We ran PBEsol on ordered Sc0.75In0.25N (C2/m) and found that its directionally averaged hole effective mass (harmonic mean) is 0.420 m0.
We ran PW91 on Cd1 In1 Li1 Ni1(110) surface (F-43m) (9.0 Å film) and found that its density of states within about 0.2 eV of the Fermi energy is 0.441 states/eV per atom.
When Ir1 Te2(010) surface (C2/m) (8.0 Å film) is calculated with PBEsol, the work function φ is 4.9 eV. In the lab, Ir1 Te2 (P-3m1) shows a work function of 5.3 eV (single crystal, (001) face, 298 K, photoemission secondary-electron edge).
When SiC3 (P-4m2) is calculated with MEAM (force field), the VRH shear modulus G is 224.5 GPa, the isotropic Young's modulus in the Voigt–Reuss–Hill (VRH) scheme is 474.9 GPa, the Hill-averaged Poisson ratio is 0.058, the longitudinal wave velocity of the polycrystalline aggregate is 11.19 km s⁻¹, the polycrystalline shear wave velocity is 7.665 km s⁻¹ and the Debye temperature from elastic constants is 1302 K.
We ran PBEsol on TiSi (Cmmm) (under +1.2% of biaxial strain in the (100) plane) and found that its density of states within about 0.4 eV of the Fermi energy is 0.607 states/eV per atom.
When C1 Si20 Sn3 (P3m1) is calculated with GFN1-xTB (tight binding), the alloy formation enthalpy from the P3m1 parent compounds SnSi5 and CSi5 is -31.41 meV/atom.
When Mo1 S1 Te1 (P-3m1) is calculated with PBE+D3(BJ), the cell volume per atom is 21 A^3/atom.
We ran LDA on a neutral tin vacancy in ordered Sn0.25Ge0.75S0.25Se0.75 (Pm) (32-atom cell, from the pure elements) (remark: doubtful: it includes the strain energy of another functional's geometry) and found that its formation enthalpy is 2.1 eV.
We ran WC on rhombohedral Bi(11-20) surface (R-3m) (6.9 Å film) and found that its γ_surf is 0.5 J/m^2. In the lab, Bi (phase not stated) shows a mean surface energy of 0.55 J/m² (523 K, approximate value).
When a neutral scandium vacancy (site 2 of 3) in Al2 N6 Sc3 Y1 (P3m1) (48-atom cell, from the pure elements) is calculated with PBE (remark: doubtful), the formation enthalpy is 9.0 eV.
We ran r2SCAN+rVV10 on a freestanding sheet of Bi2 Ge1 Te4 (R-3m) (1 layer) and found that its E_vac − E_CBM is 4.1 eV.
We ran PBE on a neutral Ti-on-Hf antisite in HfTiSi4 (F222) (36-atom cell, from the pure elements) (remark: doubtful: it includes the strain energy of another functional's geometry) and found that its formation enthalpy is -0.2 eV.
When a magnesium-on-sodium substitution in H3 Li2 Na1 (P-3m1) (1 in 9) is calculated with PBEsol, the theoretical widest band gap in the vicinity of the Fermi level is 3.438 eV and the theoretical energy gap between occupied and unoccupied states is 0.000 eV.
We ran PBE+D3(BJ) on ordered Mg3PSb0.5As0.5 (C2/m) and found that its density of states within about 0.4 eV of the Fermi energy is 0.131 states/eV per atom.
We ran HSE06 on a mercury-on-cadmium substitution (next to 1 S and 3 Se) in ordered CdS0.25Se0.5Te0.25 (P3m1) (1 in 16) and found that its theoretical widest band gap in the vicinity of the Fermi level is 0.840 eV and its theoretical energy gap between occupied and unoccupied states is 0.840 eV.
We ran MACE-MPA-0 (machine-learned potential) on Ag1 Mg3 (Immm) and found that its E_form is -0.1 eV atom⁻¹.